DFT results

At the PET-OMat-S (machine-learned potential) level, AlTi2O4 (#227) shows an average volume per atom of 10.4 A^3/atom.

According to rev-vdW-DF2, WReS4 (P-6m2) has an average volume per atom of 17.8 A^3/atom.

At the DFT-PBEsol level, Ag3Ca (#139) shows an average volume per atom of 19.5 A^3/atom.

At the DFT-PBE level, Sn8AuNi (#21) shows an average volume per atom of 25.3 A^3/atom.

According to DFT-PBE, ordered Si0.5Ge0.3Sn0.2 (#160) (+1.5% biaxial strain in the (0001) plane) has an average volume per atom of 24.8 A^3/atom.

According to DFT-PBE, CeB6 (Pm-3m) (-0.5% uniaxial strain along [111]) has an average volume per atom of 10.0 A^3/atom. In experiments on unstrained CeB6 (Pm-3m), the volume is 10.14 Å³/atom (298 K, diffraction).

At the PET-OMat-S (machine-learned potential) level, stannite-type copper cobalt tin selenide (-1.2% biaxial strain in the (110) plane) shows an average volume per atom of 22.9 A^3/atom. In the lab, unstrained Cu2CoSnSe4 (I-42m) shows a volume of 22.72 Å³/atom (diffraction).

At the SevenNet-l3i5+D3(BJ) (machine-learned potential) level, calcium difluoride (#136) shows an average volume per atom of 16.0 A^3/atom. As measured, CaF2 (Fm-3m) has a volume of 13.50 Å³/atom (100 K, diffraction).